Simulation summary

Gd4GaSbS9 in Aea2, No. 41
functional: r²SCAN0
calculated minimum direct energy gap: 4.12 eV
measured: band gap = 2.41 eV (orthorhombic)

scheelite-type CaMoO4
functional: vdW-DF3-opt2
cell volume per atom: 13 A^3/atom
measured: volume = 12.99 Å³/atom (298 K, diffraction)

antifluorite Mg2Ge in Fm-3m
functional: OFR2
lattice parameter a: 6.314 Å
measured: a = 6.38 Å (300 K)

SrMgF4 in P21, No. 4
functional: vdW-DF2
ΔEf: -4.1 eV/atom

rock salt CaO in Fm-3m, No. 225
functional: vdW-DF3-opt2
ΔEf: -3.2 eV/atom
measured: formation enthalpy = -151.9 kcal/mol (cubic)

HoRh2 in Fd-3m
functional: revPBE
ΔEf: -0.7 eV/atom

fluorite CdF2 in Fm-3m
functional: B3LYP
G (polycrystalline average): 29.7 GPa
isotropic modulus of elasticity E: 81.2 GPa
isotropic Poisson's ratio: 0.365
elastic stiffness constant C11: 176 GPa
elastic stiffness constant C12: 62.4 GPa
elastic stiffness constant C13: 62.4 GPa
measured: shear modulus = 33 GPa, Poisson's ratio = 0.36 (fluorite, 295 K, Hill average of single-crystal constants, ultrasonic pulse), C11 = 182.7 GPa, C12 = 66.74 GPa

Li2O in Fm-3m, No. 225
functional: PBEsol
elastic stiffness constant C33: 209 GPa
elastic stiffness constant C44: 58.7 GPa
elastic stiffness constant C66: 58.7 GPa
measured: C44 = 59 GPa (300 K, inelastic neutron scattering)

CrF2 in P21/c, No. 14
functional: rev-vdW-DF2
local spin moment on Cr: 3.00 μB
measured: ordered moment = 3.6 μB (for Cr, give or take 0.2, at 1.9 K, by neutron diffraction, on a powder)

zinc blende BP
functional: HSE06+D3
incompressibility: 182 GPa
measured: bulk modulus = 172 GPa

Rb2ZrF6 in P-3m1, No. 164
functional: PBE0
remark: the highest of several in any direction
LO phonon frequency at Γ: 578 cm⁻¹

rhombohedral Sb2Te3 in R-3m
functional: PBE+D3
remark: without LO-TO splitting
highest optical phonon frequency at Γ: 167 cm⁻¹
measured: highest zone-centre phonon = 166.4 cm⁻¹ (Raman)

Tb4GaSbS9 in Aea2, No. 41
functional: BEEF-vdW
cell volume per atom: 23 A^3/atom
measured: volume = 21.94 Å³/atom (293 K, diffraction)

Hf3Si2 in P4/mbm
functional: HSEsol
ΔEf: -0.9 eV/atom

wurtzite MgTe, geometry optimized at the r²SCAN+rVV10 level
functional: QSGW
calculated minimum direct energy gap: 4.63 eV
measured: band gap = 3.49 eV (β, wurtzite, direct)

PbO in P4/nmm, No. 129
functional: r²SCANh
calculated electronic band gap: 2.4 eV
measured: band gap = 1.8 eV (tetragonal alpha-PbO (litharge), single crystal, reflectivity)